DFT results

We ran PBE on Sn$_{2}$STe (space group Cm) (under uniaxial strain of -3% in the [100] direction) and found that its E(ε) − E(0) is 3.454 meV/atom and its uniaxial stress (+ tensile, − compressive) is -0.548 GPa.
We ran HSE06 on B20 RuGe ((111) biaxial strain, ε = -1%) (remark: doubtful: the step to a band edge, which was taken from another method's bands, may not hold here) and found that its computed band gap is 0.56 eV. Measurements on unstrained RuGe (B20 cubic, P213) find a band gap of 0.15 eV (ceramic, electrical resistivity).
We ran PBEsol on Pb$_{2}$ScNbO$_{6}$ (space group Amm2) (+1.5% [100] uniaxial strain, lateral dimensions fixed) and found that its harmonic average of the effective mass of holes over crystal directions is 0.597 mₑ, its E(ε) − E(0) is 1.821 meV/atom and its uniaxial stress (+ tensile, − compressive) is 3.239 GPa.
When a sheet of Sn2SO (+1% biaxial strain in its plane) is calculated with HSE06@PBE (remark: doubtful), the valence band maximum below the vacuum level is 5.47 eV.